Calculated properties

Crystal & Space group & System & experiment & Method & Remark & Result \\
\hline
La2PdZnP2O2 & P-4m2 & - & - & MACE-MPA-0 (machine-learned potential) & without LO-TO splitting & top zone-centre optical mode 425 cm-1 \\
rhombohedral CAl$_4$Cl$_6$O & R3m & pressure: 1 GPa & - & r2SCAN+D3(BJ)-ATM & - & cell volume per atom 24.6 Å³/atom \\
cubic Ti$_4$Rh$_4$Bi$_3$As & P$\bar{4}$3m & - & - & hybrid DFT (HSE06) & - & strong-absorption edge at α = 10 × 10⁴ cm⁻¹ 2.181 eV; reflectivity at 589 nm 46.87 %; index of refraction n for 589 nm light 5.325; Im(ñ) at 589 nm 0.295; Im(ñ) at 193 nm 2.356 \\
rhombohedral ordered Cd$_{0.5}$Hg$_{0.5}$Se$_{0.5}$Te$_{0.5}$ & R3m & - & - & hybrid DFT (HSE06) & - & enthalpy of formation -0.46 eV/atom \\
TiTe3 & P4/mmm & -2% biaxial strain in the (110) plane & - & DFT (r2SCAN) & - & cell volume per atom 28.0 Å³/atom \\
triclinic GaSe$_2$ & P1 & +2.4% [100] uniaxial strain & - & PET-OMat-S (machine-learned potential) & - & cell volume per atom 27.7 Å³/atom \\
tetragonal VCo$_4$Ga$_3$ & P4/mmm & - & - & PET-OMat-S (machine-learned potential) & without LO-TO splitting & top zone-centre optical mode 272 cm-1 \\
orthorhombic In$_3$BAl$_2$Sb$_6$ & Pmm2 & - & - & PET-MAD-S 1.6 (machine-learned potential) & - & minimum optical phonon frequency ω$_{min}$ at the Γ point (imaginary modes negative) 35.13 cm-1 \\
tetradymite-type Bi$_2$Te$_2$Se & R$\bar{3}$m & +1.5% [11$\bar{2}$0] uniaxial strain & - & PET-MAD-S 1.6+D3(BJ) (machine-learned potential) & - & E$_{strain}$ 1.004 meV atom⁻¹; applied uniaxial stress (σ > 0 for tension) 0.648 GPa \\
hexagonal Mn$_4$NiC$_2$As & P$\bar{6}$m2 & -0.8% (11$\bar{2}$0) biaxial strain & - & hybrid DFT (HSE06) & - & calculated bandgap 0.00 eV \\
hexagonal Na$_2$TaVS$_4$ & P$\bar{6}$ & - & - & DFT (r2SCAN) & - & directional harmonic mean hole mass ⟨1/m$_h$*⟩⁻¹ 1.500 m_e; total-energy difference E − E(ordered P$\bar{6}$m2) -2.579 meV atom⁻¹ \\
orthorhombic MnFePtNi & Pmmm & pressure: 4.5 GPa & - & TPSS & - & DOS near E$_F$ (about ±0.4 eV) 0.806 states/eV per atom; largest local spin magnetic moment μ$_{spin}$ 3.180 μB \\
cubic Ba$_2$SnTiO$_6$ & Fm$\bar{3}$m & - & - & DFT (r2SCAN) & - & cell volume per atom 13.4 Å³/atom \\
tetragonal Mn$_3$Fe$_2$Ni & I4/mmm & - & - & SevenNet-l3i5 (machine-learned potential) & - & C44 103.2 GPa; ν$_{VRH}$ 0.265; longitudinal sound velocity v$_l$ (polycrystalline) 4.828 km s⁻¹; transverse sound velocity v$_t$ of the polycrystalline aggregate 2.730 km s⁻¹; Debye temperature from elastic constants 397.9 K \\
rhombohedral Zr$_5$In$_2$N$_3$ & R$\bar{3}$m & fixed Ti$_5$In$_2$N$_3$ cell & - & DFT (r2SCAN) & - & mean nearest-neighbour (NN) spacing 2.301 Å; mean first-shell distance ⟨R⟩ for the Zr site 2.166 Å \\
triclinic CaTi$_2$O$_5$ & P$\bar{1}$ & fixed CaGe$_2$O$_5$ cell & - & hybrid DFT (HSE06) & - & electron band mass 1.20 m_e \\
trigonal HfZr$_2$SiC$_4$ & P3m1 & - & - & PET-OMAD-S (machine-learned potential) & - & enthalpy of formation -0.12 eV/atom \\
rhombohedral Bi$_3$InS$_6$ & R3m & - & - & rMS-RPBEl & - & electron band mass 0.23 m_e \\
L12 Ni3Fe & Pm-3m & - & volume = 11.14 Å³/atom (diffraction) & EAM (force field) & - & cell volume per atom 10.4 Å³/atom \\
orthorhombic NbIr$_2$Fe & Cmcm & - & - & DFT (r2SCAN) & - & DOS near E$_F$ (about ±0.2 eV) 0.988 states/eV per atom; spin polarization around the Fermi energy -22.08 %; largest local spin magnetic moment μ$_{spin}$ 2.236 μB \\
monoclinic CuAg$_5$Sn$_2$ & Pm & -1.5% [001] uniaxial strain & - & PET-OMat-S (machine-learned potential) & doubtful: this method may have relaxed the cell to another structure than the given one & cell volume per atom 18.7 Å³/atom \\
rhombohedral HfTi$_2$Mo$_2$N$_5$ & R$\bar{3}$m & - & - & PET-OMat-S (machine-learned potential) & - & minimum optical phonon frequency ω$_{min}$ at the Γ point (imaginary modes negative) 65.10 cm-1 \\
tetragonal Zr$_2$MnZn & P4/mmm & - & - & DFT (r2SCAN) & - & enthalpy of formation -0.06 eV/atom \\
LaHfNbO6 & P312 & - & - & DFT (PBEsol) & doubtful & directional harmonic mean hole mass ⟨1/m$_h$*⟩⁻¹ 1.878 m_e \\
SnGeSi10 & P3m1 & - & - & MS0 & - & cell volume per atom 21.4 Å³/atom \\
CuAuBiSn2 & P3m1 & - & - & hybrid DFT (HSE06) & - & minimum optical phonon frequency ω$_{min}$ at the Γ point (imaginary modes negative) 47.68 cm-1 \\
Sc3In3SnSe8 & R-3m & at 1 GPa & - & DFT (r2SCAN) & - & cell volume per atom 26.2 Å³/atom \\
monoclinic MgCd$_2$Sc$_6$Al$_3$ & C2/m & fixed MgCd$_2$Sc$_6$In$_3$ cell & - & DFT (r2SCAN) & - & DOS near E$_F$ (about ±0.4 eV) 0.685 states/eV per atom; G$_{VRH}$ 34.76 GPa; Young's modulus (Voigt–Reuss–Hill average) 86.23 GPa; ν$_{VRH}$ 0.240; longitudinal sound velocity v$_l$ (polycrystalline) 5.215 km s⁻¹; transverse sound velocity v$_t$ of the polycrystalline aggregate 3.048 km s⁻¹ \\
monoclinic WTiSn$_2$Se$_8$ & C2/m & +0.5% (001) biaxial strain & - & DFT (r2SCAN) & - & E$_{strain}$ 0.239 meV atom⁻¹; avg. in-plane stress (+ = tension) 0.315 GPa \\
trigonal MnCo$_2$Pd & P3m1 & - & - & rMS-RPBEl & - & magnetic moment per atom 1.87 Bohr magnetons per atom \\
monoclinic Zr$_2$CoSb & P2$_1$/m & - & - & HISS & - & DOS near E$_F$ (about ±0.2 eV) 0.416 states/eV per atom \\
monoclinic Cu$_2$Ni$_2$TeO$_6$ & C2/m & - & - & DFT (r2SCAN) & - & a 5.360 Å; unit-cell parameter b 8.832 Å; lattice parameter c 5.524 Å; volumetric mass density 6.339 g/cm^3; mean nearest-neighbour (NN) spacing 2.011 Å; β angle of the conventional unit cell 110.3 deg \\